According to SG4, Mg3Au4Al (space group I4/mmm) has a volume of 16.8 Å³ per atom.
As measured, C13H16Ru (P-1) has a volume of 8.54 Å³/atom (100 K, diffraction). At the SCAN+rVV10 level, C13H16Ru (space group P-1) (remark: doubtful: the cell isn't fully relaxed) shows a volume of 8.1 Å³ per atom.
At the DFT (PBEsol) level, ZrW2AlC2 (space group P63/mmc) shows a volume of 12.9 Å³ per atom.
At the r2SCAN meta-GGA level, Ag3 Al1 La2 (space group Fmmm) shows a volume of 24.5 Å³ per atom.
Experiment gives Mg2SiO4 (Fd-3m) a volume of 9.36 Å³/atom (diffraction). At the PET-OMat-S (machine-learned potential) level, γ-magnesium orthosilicate shows a volume of 9.7 Å³ per atom.
At the HSE06 hybrid DFT level, ordered Mg0.5Cd0.5Se (space group I-42d) shows a volume of 27.6 Å³ per atom.
At the rVV10 level, Cl6 Mg1 Sn2 (space group C2/m) shows a volume of 26.9 Å³ per atom.
In the lab, CuInS2 (I-42d) shows a volume of 21.04 Å³/atom (diffraction). According to WC, CuAu-type copper indium sulfide has a volume of 20.8 Å³ per atom.
According to SevenNet-l3i5 (machine-learned potential), Zr3Ni2Cu (space group Cmmm) has a volume of 16.8 Å³ per atom.
At the r2SCAN meta-GGA level, Hf5 Mo1 Ru4 (space group P4/mmm) shows a volume of 17.1 Å³ per atom.
According to SevenNet-l3i5 (machine-learned potential), Al5 Cu1 Ni2 (space group Imm2) has a volume of 13.4 Å³ per atom.
According to r²SCAN+D3(BJ), Re3 S6 Se4 W2 (space group Cm) has a volume of 18.9 Å³ per atom.
As measured, Ag (Fm-3m) has a volume of 17.05 Å³/atom (293 K, diffraction). According to OFR2, Ag (space group Im-3m) has a volume of 16.9 Å³ per atom.
According to DFT (PBEsol), ordered Zr2Al0.5In0.5 (space group Cm) has a volume of 20.8 Å³ per atom.
At the DFT (PBEsol) level, ordered Hg0.8Zn0.2Se0.2Te0.8 (space group I-4m2) shows a volume of 32.1 Å³ per atom.
According to r2SCAN meta-GGA, BeHg3TeS3 (space group Amm2) has a volume of 25.0 Å³ per atom.
At the DFT (PBEsol) level, pyrite-type platinum dioxide shows a volume of 9.9 Å³ per atom.
According to SevenNet-l3i5+D3(BJ) (machine-learned potential), cadmium diarsenide (space group I4_122) has a volume of 24.8 Å³ per atom.
Experiment gives C3H8ClNO4 (P21/c) at ambient pressure a volume of 9.71 Å³/atom (293 K, diffraction). At the r²SCAN+D3(BJ) level, C3H8ClNO4 (space group P21/c) (at 3 GPa) shows a volume of 7.9 Å³ per atom.
According to DFT (PBEsol), Br6 Cs2 Pd1 Zn1 (space group I4/mmm) has a volume of 31.1 Å³ per atom.
At the r²SCAN+D3(BJ)-ATM level, TaAlRu (space group Pmma) shows a volume of 15.3 Å³ per atom.
At the PET-MAD-S 1.6 (machine-learned potential) level, VTaSiC3 (space group P3m1) shows a volume of 12.0 Å³ per atom.
According to PET-OMat-S (machine-learned potential), C1 Ga1 Nb1 Zr1 (space group P-3m1) (0% unlike-species pairs, P3m1 ordering) has a volume of 15.8 Å³ per atom.
In the lab, unstrained CuGaS2 (I-42d) shows a volume of 18.72 Å³/atom (diffraction). At the PET-OMat-S (machine-learned potential) level, chalcopyrite copper gallium sulfide (space group I-42d) (+1.5% axial strain in the [100] direction) shows a volume of 19.2 Å³ per atom.
At the DFT (PBEsol) level, UIr2Ge2 (space group I4/mmm) (+3% biaxial strain in the (001) plane) (remark: not the ground state) shows a volume of 17.7 Å³ per atom.
According to DFT (PBEsol), Au1 F6 Li1 Na1 (space group P-31c) has a volume of 13.4 Å³ per atom.
Measurements on unstrained V (Im-3m) find a volume of 13.88 Å³/atom (diffraction). According to AM05, vanadium (space group Im-3m) (-1% biaxial strain parallel to (111)) has a volume of 12.9 Å³ per atom.
In the lab, unstrained Au1 Ce1 Ge1 (P63mc) shows a volume of 22.79 Å³/atom (diffraction). According to PET-OMat-S (machine-learned potential), Au1 Ce1 Ge1 (space group P6_3mc) (-0.8% biaxial strain parallel to (11-20)) has a volume of 22.7 Å³ per atom.
According to DFT (PBEsol), Co1 Nb1 Si1 (space group P-62m) has a volume of 13.2 Å³ per atom.
According to DFT (PBEsol), Al1 As1 Ba1 O8 P1 (space group P3m1) has a volume of 14.1 Å³ per atom.
At the r2SCAN meta-GGA level, PNO (space group Cc) shows a volume of 12.5 Å³ per atom.
At the r2SCAN meta-GGA level, ordered In2.5Al0.5N2P (space group R3) shows a volume of 17.6 Å³ per atom.